Crystal; Space group; Case; Functional; Remark; Result; experimental value
SiGe; R-3m; neutral Ge-on-Si antisite, 64-atom cell; HSE06@PBE; -; "theoretical max. energy gap near EF 1.024 eV; theoretical energy of the lowest unoccupied state relative to the highest occupied state 1.024 eV"; Si0.5Ge0.5 (alloy, amorphous): optical gap = 1.45 eV (film, hydrogenated a-Si,Ge:H, about 50 at.% Ge, glow discharge, Tauc plot)
CdTeMoO6; P-421m; sheet, 2 layers; r²SCAN+D3(BJ); -; "mean nearest-neighbour distance 1.863 angstrom; z_max − z_min of the atomic positions 16.86 angstrom; mean interlayer distance 9.065 angstrom"; -
GeSi3C3Sn; P3m1; -; r2SCAN meta-GGA; -; density of states within about 0.4 eV of the Fermi energy 0.140 states/eV per atom; -
hafnium tetrachloride (HfCl4); P2/c; -; r²SCAN+rVV10; -; V/N 26.8 Å³/atom; volume = 27.35 Å³/atom (diffraction)
α-GeTe; R3m; (11-20) surface, 12.7 Å film; MS2; doubtful: it includes the strain energy of another functional's geometry; γ_surf 0.36 J/m2; -
TaSiAs (1 0 0); P4/nmm; 8.8 Å film; DFT-LDA; -; density of states within about 0.2 eV of the Fermi energy 0.513 states/eV per atom; -
RhCo; P63/mmc; (10-10) surface, 9.0 Å film; DFT (PBEsol); -; work function 5.00 eV; -
Sb4Se3Te3; Cm; sheet, 3 layers; PBE+D3(BJ); doubtful; ionization energy 4.48 eV; -
WIrO4; P21/c; (001) surface, 5.2 Å film; DFT-LDA; -; density of states within about 0.2 eV of the Fermi energy 0.582 states/eV per atom; -
In2PAs; -; (11-20)-oriented film, about 10 Å thick ({110} on the underlying cubic axes), with Ga for the outermost In; DFT (PBEsol); -; work function 4.85 eV; -
TaMo5; P4/mmm; -; DFT (PBE); -; V/N 16.2 Å³/atom; -
Mo-Os compound MoOs; P-6m2; (11-20) surface, 6.9 Å film; DFT (PBE); doubtful: it includes the strain energy of another functional's geometry; γ_surf 3.05 J/m2; -
Fe-Ni compound Fe4Ni; I4/m; (1 1 0) surface, 13.3 Å film; DFT (PBEsol); -; "mean nearest-neighbour distance 2.409 angstrom; distance between the top and bottom atomic planes of the slab 12.24 angstrom; minimum interatomic distance 2.386 angstrom"; -
cadmium platinum fluoride CdPtF6; R-3; neutral Cd vacancy defect, 32-atom cell, from the pure elements; r2SCAN meta-GGA; doubtful: it includes the strain energy of another functional's geometry; formation energy 7.03 eV; -
AgAlSSe; Cc; (010) surface, 8.3 Å film; PBE0@PBE; -; theoretical band-gap energy 3.49 eV; -
rhenium phosphide ReP3; Pnma; (0 0 1) surface, 12.9 Å film; DFT (PBE); -; γ_surf 1.91 J/m2; -
hafnium niobium selenide HfNbSe4; P2/m; -; PBE+D3(BJ); -; mean interlayer distance 6.060 angstrom; -
niobium phosphide (NbP); I41md; (1 0 0) surface, 8.4 Å film; optB88-vdW; doubtful: it includes the strain energy of another functional's geometry; γ_surf 2.84 J/m2; -
HfZrTi2Si4Ge4; P2; -; r2SCAN meta-GGA; -; "avg. distance from Zr to its 10 NNs 2.825 angstrom; avg. distance from Hf to its 10 NNs 2.781 angstrom"; -
GeGa2Te4; -; neutral Te vacancy defect (next to 6 Ga) in a sheet, 28-atom cell, from the pure elements; DFT (PBE); doubtful: it includes the strain energy of another functional's geometry; formation energy 0.68 eV; -
GaAl2PAs2; P3m1; neutral Al-on-As antisite (next to 1 Al and 3 Ga), 24-atom cell; PW91; -; "theoretical max. energy gap near EF 0.295 eV; theoretical energy of the lowest unoccupied state relative to the highest occupied state 0.000 eV"; -
GeSi3 (1 0 0); Pmn21; 5.9 Å film, hydrogen-capped; r2SCAN meta-GGA; -; conduction band minimum below the vacuum level 2.86 eV; -
TaSSe; -; As substituting for S in a sheet, 1 in 12; DFT (PBEsol); -; "lattice parameter a 3.392 angstrom; cell length b 5.859 angstrom; z_max − z_min of the atomic positions 3.437 angstrom; average of the 3 shortest interatomic distances from the doping site 2.581 angstrom; relative change in area per atom 0.165 %"; -
hafnium zirconium arsenide HfZrAs4; Pmn21; (1 0 0) surface, 7.3 Å film; DFT (PBE); doubtful; density of states within about 0.2 eV of the Fermi energy 0.246 states/eV per atom; -
Ta2Nb2CN3; P3m1; -; PET-OMat-S (machine-learned potential); doubtful: the cell and its end members may not have kept one structure; mixing enthalpy with respect to P-6m2 TaNbN2 and P-6m2 TaNbC2 -18.87 meV per atom; -
HZO (HfZrO4); Pc; -; AM05; doubtful: it includes the strain energy of another functional's geometry; mixing enthalpy with respect to Pca21 HfO2 and Pca21 ZrO2 0.048 meV per atom; -
Sn3SiS8; -; neutral S vacancy defect (site 2 of 3) in a sheet, 24-atom cell, from the pure elements; DFT (PBEsol); -; formation energy 1.49 eV; -
orthorhombic magnesium silicon nitride; -; -; PBEsol+D3; doubtful: it includes the strain energy of another functional's geometry; E_f -1.52 eV/atom; -
tungsten molybdenum silicide WMoSi4; C2/m; (1 0 0) surface, 7.8 Å film; DFT (PBE); -; work function 4.50 eV; -
titanium iridium silicide TiIrSi2; Pmn21; (1 0 0) surface, 5.9 Å film; DFT (PBE); -; γ_surf 1.38 J/m2; -
B3N2P; P3m1; neutral B vacancy defect (next to 3 N), 24-atom cell, from the pure elements; MACE-MPA-0 (machine-learned potential); -; formation energy 2.69 eV; -
Ga2SbBi (11-20); R3m; 11.2 Å film; DFT (PBE); -; γ_surf 0.37 J/m2; -